First-principles data

[hybrid DFT (HSE06)] ZnTe (zinc telluride) in P6422: calculated E_gap = 1.3 eV; vs observed: ZnTe (sphalerite, F-43m): band gap 2.25 eV (at Γ)
[SevenNet-l3i5 (machine-learned potential)] Sr6SSe3Te2 in C2/m: lowest q = 0 optical phonon frequency ν_opt (minus sign if imaginary) = 40.58 1/cm
[r²SCAN+D3(BJ)] BiSb5Se6Te3 in P3m1: hole effective mass (harmonic mean over directions) = 0.308 m_0
[DFT-PBEsol] Cu3PdMg4 in P4/mmm: density of electronic states g(E) within roughly 0.2 eV on either side of the Fermi level = 0.314 states/eV per atom
[DFT (r2SCAN)] Cu2RhTi in I4/mmm, +3% uniaxial strain along [100], other dimensions held: density of electronic states g(E) within roughly 0.2 eV on either side of the Fermi level = 0.426 states/eV per atom, mean Fermi velocity ⟨vF⟩ = 3.826 10⁵ m/s, uniaxial stress (+ tensile, − compressive) = 7.061 GPa
[DFT (r2SCAN)] In3BP4 in Imm2, +2.4% biaxial strain in the (001) plane: cell volume per atom = 23 Å³/atom
[DFT-PBEsol] Y3Cd2 in P4/mmm, at 6 GPa: density of electronic states g(E) within roughly 0.2 eV on either side of the Fermi level = 1.278 states/eV per atom
[DFT (r2SCAN)] ordered Ag2Si0.5Ge0.5S3 in P1, +2% uniaxial strain along [100]: unit-cell parameter a = 6.658 Å, b-axis length = 6.668 Å, lattice parameter c = 6.955 Å, D_calc = 4.603 g/cm3, average nearest-neighbor distance = 2.269 Å, shortest S–neighbor distance in the first coordination shell = 2.080 Å
[DFT-PBEsol] Li (elemental lithium) in I4/mmm: cell volume per atom = 20 Å³/atom; vs observed: Li (Im-3m): volume 21.05 Å³/atom (20 K, diffraction)
[hybrid DFT (HSE06)] TiSrH4 in R-3m (remark: without LO-TO splitting): top zone-centre optical mode = 1532 1/cm
[SevenNet-0 (machine-learned potential)] AlGaInSb3 in Cm, +3% uniaxial strain along [001], other dimensions held: lowest q = 0 optical phonon frequency ν_opt (minus sign if imaginary) = 49.23 1/cm
[HSE12s] AuAg2Bi4 in C2/m, on the lattice of AuAg2Sn4: calculated E_gap = 0.0 eV